PtPdNi₄ [F4̄3m, No. 216]; r2SCAN+rVV10; ΔHf: 0.04 eV/atom
Zn₂Sn₂Bi₂PAs [P1, No. 1]; r2SCAN meta-GGA; ΔHf: -0.08 eV/atom
Pt₂Cu₃Al₃ [P6̄2m, No. 189]; SevenNet-l3i5 (machine-learned potential); ΔHf: -0.55 eV/atom
PdAg₃ [I4/mmm, No. 139]; DFT (PBEsol); ΔHf: -0.05 eV/atom
Ca₃STe₂ [P3̄m1, No. 164]; PET-OMat-S (machine-learned potential); ΔHf: -1.78 eV/atom
LaNiSiN [P4/nmm]; DFT (PBEsol); ΔHf: -1.19 eV/atom
TaNbRh₂Pt₂Zn₂ [C222, No. 21]; DFT (PBEsol); ΔHf: -0.60 eV/atom
Cs₂KAlH₆ [Fm3̄m, No. 225]; MS2 (remark: doubtful: it includes the strain energy of another functional's geometry); ΔHf: -0.37 eV/atom
HfTi2PtAu2Al3 [Amm2]; TM; ΔHf: -0.62 eV/atom
As₂Te₂Se [P2₁/m, No. 11]; rev-vdW-DF2 (remark: doubtful: it includes the strain energy of another functional's geometry); ΔHf: 0.03 eV/atom
RbNaCdS₂ [I4̄m2, No. 119]; DFT (PBEsol); ΔHf: -0.92 eV/atom
Pb2GeSn [P-4m2]; DFT-LDA; ΔHf: 0.24 eV/atom
Ba₄Y₃LuO₁₀ [Cm, No. 8]; MACE-MPA-0 (machine-learned potential); ΔHf: -3.22 eV/atom
Ru₇Ir [Cmm2, No. 35]; HSE06 hybrid DFT (remark: doubtful: it includes the strain energy of another functional's geometry); ΔHf: -0.02 eV/atom
Mg₄SSe₂Te [Pmm2, No. 25]; DFT-LDA; ΔHf: -1.19 eV/atom
CsSnAlF₆ [P1, No. 1]; AM05 (remark: doubtful: it includes the strain energy of another functional's geometry); ΔHf: -2.89 eV/atom
CaAuO₂ [C2/m, No. 12]; MACE-MPA-0 (machine-learned potential); ΔHf: -1.65 eV/atom
In2Al3N3P2 [R3m]; HSE06 hybrid DFT; ΔHf: -0.39 eV/atom
BaNi [P63/mmc]; DFT-LDA (remark: doubtful: it includes the strain energy of another functional's geometry); ΔHf: 0.05 eV/atom
CePdGa₆ [P4/mmm, No. 123]; DFT (PBEsol); ΔHf: -0.50 eV/atom
BaSr₂Mg [P4/mmm, No. 123]; DFT-LDA (remark: doubtful: it includes the strain energy of another functional's geometry); ΔHf: 0.02 eV/atom
Mg₂NiZn [Fm3̄m, No. 225]; PET-OMat-S (machine-learned potential); ΔHf: -0.12 eV/atom
CsAuZrF6 [C2]; BEEF-vdW (remark: doubtful: it relaxed to a cell whose proportions differ from the given one's by over 8%); ΔHf: -2.92 eV/atom
CsPbI3 [Cmcm]; LAK (remark: doubtful: it includes the strain energy of another functional's geometry); ΔHf: -1.39 eV/atom; vs experiment: CsPbI3 (Pnma): formation enthalpy -538.9 kJ/mol (solution calorimetry in DMSO)
In₃AlAs₂Bi₂ [Fmm2, No. 42]; PET-OMAD-S (machine-learned potential); ΔHf: -0.05 eV/atom
Sc₃ZrO [Pm3̄m, No. 221]; r2SCAN meta-GGA; ΔHf: -1.19 eV/atom
CaAuBi [P6₃mc, No. 186]; SevenNet-l3i5 (machine-learned potential); ΔHf: -0.68 eV/atom
Pd4SiGe [Imma]; r2SCAN meta-GGA; ΔHf: -0.55 eV/atom
NaAgCl₆ [R3̄, No. 148]; DFT (PBEsol); ΔHf: -0.44 eV/atom
Mg2PtCu [Fm-3m]; DFT (PBEsol); ΔHf: -0.47 eV/atom
ZnIn₂SiO₆ [R3, No. 146]; r2SCAN+D3(BJ) (remark: doubtful: it includes the strain energy of another functional's geometry); ΔHf: -2.09 eV/atom
MgCd₃S₃Se [Pm, No. 6]; optB88-vdW (remark: doubtful: it includes the strain energy of another functional's geometry); ΔHf: -0.92 eV/atom